DFT results

With DFT (r2SCAN), we obtain for SrHgO₂ (space group R3̄m) (-0.75% biaxial strain in the (0001) plane) a volume of 20.2 Å³ per atom. When unstrained SrHgO2 (P3221) is measured, the volume is 20.14 Å³/atom (diffraction). Calculations on Ti3CdC (space group Pm-3m) with DFT (LDA) yield a lowest optical phonon at the zone centre (negative if imaginary) of 163.7 cm⁻¹.